Computed values

[rev-vdW-DF2] In3Ga4P4As3 [R3m]: calculated bandgap energy = 0.0 eV
[HLE16] NaK3ZrSe4 [No. 215], on the lattice of NaAg3ZrSe4: calculated bandgap energy = 1.9 eV
[r2SCAN] Zr2NbVN4 [No. 156]: average volume per atom = 11 Å³/atom
[r2SCAN] MgScIrSn [No. 216]: heat of formation = -0.6 eV per atom
[HSE06] BiOF [R-3m]: calculated smallest direct gap = 4.526 eV [lab value: BiOF (P4/nmm): band gap = 3.6 eV (approximate value)]
[PBEsol] MgZn3O4 [P-43m], at 8 GPa: calculated bandgap energy = 1.4 eV [lab value: Mg0.25Zn0.75O (alloy, wurtzite, P63mc): band gap = 3.8 eV (film, 300 K, optical absorption)]
[HSE06] CdSiF6 [No. 148] (remark: doubtful: two programs disagree under PBEsol): a-axis lattice constant = 5.231 Å
[PBEsol+DMFT] Mn2CoPt [P4/mmm]: calculated bandgap energy = 0.0 eV
[evGW@r2SCAN] kawazulite (Bi2Te2Se), +3% uniaxial strain along [1-100], other dimensions held: calculated bandgap energy = 0.6 eV [lab value: Bi2Te2Se (R-3m): band gap = 0.3 eV (n-type)]
[TM] BaPdBiO6 [P312]: average volume per atom = 16 Å³/atom
[PBEsol] Mg2Cd3SSe4 [R3m], +1.5% biaxial strain in the (0001) plane (remark: without LO-TO splitting): ω_max(Γ) = 314 cm-1
[PBEsol] carbon dioxide [No. 33]: average volume per atom = 8 Å³/atom [lab value: CO2 (Pa-3): volume = 14.82 Å³/atom (150 K, diffraction)]
[PBEsol] HfNb3Mo2N6 [No. 156]: heat of formation = -1.0 eV per atom
[LDA] TiNiPtAl [No. 216]: density of states within about 0.2 eV of the Fermi energy = 0.849 states/eV per atom, average vF = 2.927 10⁵ m/s
[PBEsol] HfNi [No. 129]: density of states within about 0.2 eV of the Fermi energy = 1.153 states/eV per atom, average vF = 2.009 10⁵ m/s
[PBEsol] CsRbHOCl [P1], +0.75% biaxial strain in the (001) plane: softest optical mode frequency at q = 0 (negative if unstable) = 33.27 cm-1
[r2SCAN] HgBe3Se4 [No. 215]: heat of formation = -0.7 eV per atom
[PBEsol] LiBrF2 [No. 166]: softest optical mode frequency at q = 0 (negative if unstable) = 61.37 cm-1
[HSE06] ordered Si0.5Ge0.5 [No. 166], +1.5% biaxial strain in the (0001) plane: calculated bandgap energy = 1.0 eV [lab value: Si0.5Ge0.5 (alloy, amorphous): optical gap = 1.45 eV (film, hydrogenated a-Si,Ge:H, about 50 at.% Ge, glow discharge, Tauc plot)]
[r2SCAN] TlSe-type In0.5Ga0.5Se [No. 140]: heat of formation = -0.6 eV per atom
[r2SCAN+SOC] ReRh2 [No. 71]: density of states within about 0.2 eV of the Fermi energy = 0.846 states/eV per atom, average vF = 4.603 10⁵ m/s
[PBEsol] CdLaPt2Al2 [No. 164]: average volume per atom = 19 Å³/atom
[ωB97X] HgGa2S2Se2 [C2], +3% shear strain between [100] and [010]: calculated smallest direct gap = 6.402 eV
[r2SCAN] Y6Zn2AlIn3 [No. 107]: a-axis lattice constant = 5.120 Å, cell parameter along the c axis = 22.60 Å, D_calc = 5.805 g/cc, average nearest-neighbor distance = 3.147 Å